Task: estimate the r2SCAN result for Na3SrYSe4 in P-43m.
Answer: formation enthalpy -1.49 eV atom⁻¹

Task: estimate the PET-OMAD-S (machine-learned potential) result for InGa5SbAs5 in P3m1 (remark: without LO-TO splitting).
Answer: highest phonon wavenumber at q = 0 (without LO–TO splitting) 259 cm-1

Q: What does PBEsol give for tetragonal rutile tin(IV) oxide?
A: The elastic tensor component C44 is 89.09 GPa and the ν (Hill average) is 0.300.
As measured, it has a C44 of 103.1 GPa (single crystal, 300 K) and a Poisson's ratio of 0.29 (298 K).

Q: What does PBE give for TaVN2 in P4/mmm (at the lattice parameters of TaNbN2) (remark: doubtful)?
A: The mean density of states in a window of roughly ±0.2 eV centred on E_F is 0.859 states/eV per atom.